{"compound": "SrMgZnP₂", "space_group": "P3m1", "method": "HSE06", "calculated band gap [eV]": 1.82}
{"compound": "ScWB₄", "space_group": "P2/m", "method": "r2SCAN", "formation energy [eV/atom]": -0.61}
{"compound": "LiMg₂In₃", "space_group": "P4/mmm", "method": "PBEsol", "bulk modulus [GPa]": 40}
{"compound": "CaNi₄Sn₂", "space_group": "I4/mcm", "method": "r2SCAN", "volume [Å³/atom]": 16.3}
{"compound": "Mg₃TiNi₈Ga₃Ge", "space_group": "Pm3̄m", "method": "a learned potential, Reuss's bound at 300 K, on a structure that the potential relaxed and DFT didn't", "Reuss bulk modulus at 300 K by a learned potential [GPa]": 130.3}
{"compound": "Ge₄O₇F", "space_group": "Imm2", "method": "r2SCAN", "density [g/cm³]": 5.81, "energy above competing phases [meV/atom]": 165, "cohesive energy [eV/atom]": 4.72, "states at Fermi level [per eV per atom]": 0.09}
{"compound": "Zn₄Si", "space_group": "R3̄m", "method": "r2SCAN", "spin polarisation of the current, negative for the minority spin [%]": 0.00, "lowest plasma frequency of any direction [eV]": 8.98, "highest plasma frequency of any direction [eV]": 10.15, "resistivity times mean free path [10⁻¹⁶ Ω m²]": 8.0, "resistivity times mean free path, along the best axis [10⁻¹⁶ Ω m²]": 7.6, "resistivity times mean free path, along the worst axis [10⁻¹⁶ Ω m²]": 8.2}
{"compound": "Ca₂Ge₃O₈", "space_group": "R3̄m", "system": "temperature: 300", "method": "HSE06", "lattice thermal conductivity in its best direction at 300 K by the Boltzmann equation in HSE06 [W/(m K)]": 16.70, "mean lattice thermal conductivity with one isotope of each element at 300 K by the Boltzmann equation in HSE06 [W/(m K)]": 15.36, "share of the heat-carrying phonons' scattering that is by four-phonon collisions at 300 K by the Boltzmann equation in HSE06 [%]": 1.9, "free path beyond which half of the heat is carried at 300 K by the Boltzmann equation in HSE06 [nm]": 60.1, "lattice thermal conductivity along a at 300 K by the Boltzmann equation in HSE06 [W/(m K)]": 16.70, "lattice thermal conductivity along b at 300 K by the Boltzmann equation in HSE06 [W/(m K)]": 16.70}
{"compound": "Si₇C", "space_group": "P4̄3m", "method": "Boltzmann transport at a constant relaxation time (r2SCAN's bands fitted to HSE06's, with spin-orbit coupling)", "peak power factor with electrons at 300 K for 10 fs [μW/(cm K²)]": 1.9, "peak power factor with electrons at 300 K for 10 fs along the best axis [μW/(cm K²)]": 1.9, "peak power factor with holes at 300 K for 10 fs [μW/(cm K²)]": 12.5, "peak power factor with holes at 300 K for 10 fs along the best axis [μW/(cm K²)]": 12.5, "Seebeck coefficient without doping at 300 K [μV/K]": -44, "conductivity mass with 10²⁰ electrons per cm³ at 300 K [mₑ]": 0.29}
{"compound": "bixbyite In2O3", "space_group": "Ia-3", "method": "r2SCAN", "magnetic moment [μB/atom]": 0.00}
{"compound": "MgCdZnAs₂", "space_group": "P2₁/m", "method": "r2SCAN+rVV10", "bulk modulus [GPa]": 64}
{"compound": "Li₃MgHf₈Zr₄N₁₆", "space_group": "I4/mmm", "method": "r2SCAN", "calculated band gap [eV]": 0.00}
{"compound": "InPo", "space_group": "Pm3̄m", "method": "r2SCAN+rVV10", "shear modulus [GPa]": 6, "Young's modulus [GPa]": 17}
{"compound": "(100)-oriented manganous chloride surface", "space_group": "Fd3̄m", "method": "r2SCAN+U+rVV10", "surface energy [J/m2]": 0.34}
{"compound": "Na₂CeNiO₄", "space_group": "P4₁22", "method": "r2SCAN+U", "remark": "the magnetic order is undecided", "largest atomic moment [μB]": 1.69, "magnetisation [T]": 0.24, "lead of parallel spins over the best other order [meV per magnetic atom]": 0.0}
{"compound": "(103)-oriented ScTi₂Ru₃ surface", "space_group": "P4/mmm", "method": "PBEsol", "work function [eV]": 4.39}
{"compound": "Mo₅Ru₃Al₂", "space_group": "P4/mmm", "method": "r2SCAN", "volume [Å³/atom]": 14.6}
{"compound": "MgAlAsSe", "space_group": "Pmm2", "method": "HSE06", "formation energy [eV/atom]": -0.99}
{"compound": "Pb3SnGe4Te8", "space_group": "R3m", "system": "(12-32) surface", "method": "r2SCAN+rVV10", "surface energy [J/m2]": 0.40}
{"compound": "NiAlBO₄", "space_group": "Pnma", "method": "r2SCAN+U", "formation energy [eV/atom]": -2.55}
{"compound": "dibismuth tetroxide", "space_group": "C2/c", "method": "r2SCAN+rVV10", "volume [Å³/atom]": 14.0, "measured": "volume = 13.98 Å³/atom (diffraction)"}
{"compound": "SrCu₂O₃", "space_group": "Cmmm", "method": "r2SCAN+U", "shear modulus [GPa]": 52, "Young's modulus [GPa]": 134}
{"compound": "(101̄)-oriented Ti₆Sn₇O₂₆ surface", "space_group": "P2₁/c", "method": "r2SCAN", "surface energy [J/m2]": 1.47}
{"compound": "CdZnSb₂", "space_group": "Pca2₁", "method": "r2SCAN+rVV10", "magnetic moment [μB/atom]": 0.00}